According to DFT (PBE), trigonal Cr5S8 (P-3m1) (under 2 GPa) has a volume of 17 Å³/atom.
According to DFT (PBEsol), trigonal MgZn5STe5 (P3m1) has a lowest optical phonon at the zone centre (negative if imaginary) of 22.55 cm⁻¹.
According to DFT (PBE), hcp Mg (P63/mmc) (-2.4% biaxial strain in the (11-20) plane) (remark: doubtful) has an energy relative to the unstrained cell of 6.750 meV/atom.
According to DFT (PBE), orthorhombic Ga2Al2AsP3 (Fmm2) (uniaxially strained by +2% along [010], zero transverse strain) has a hole mass (harmonic mean over directions) of 0.234 m_e, an energy relative to the unstrained cell of 3.789 meV/atom and a uniaxial stress, positive in tension of 2.769 GPa.
At the DFT (PBE) level, trigonal Ga2AlP2As (P3m1) shows a transverse speed of sound in a polycrystal of 3.469 km/s and an elastic Debye temperature of 409.9 K.
At the optB88-vdW level, hexagonal Al2NP (P-6m2) shows a hole mass (harmonic mean over directions) of 1.305 m_e.
At the SevenNet-0 (machine-learned potential) level, tetragonal NiMo (P4/mmm) (remark: without LO-TO splitting) shows a top optical phonon of 219 cm-1.
At the PET-MAD-S 1.6 (machine-learned potential) level, CsCl-type MgPd (Pm-3m) shows a volume of 16 Å³/atom. In experiments on it, the volume is 15.78 Å³/atom (diffraction).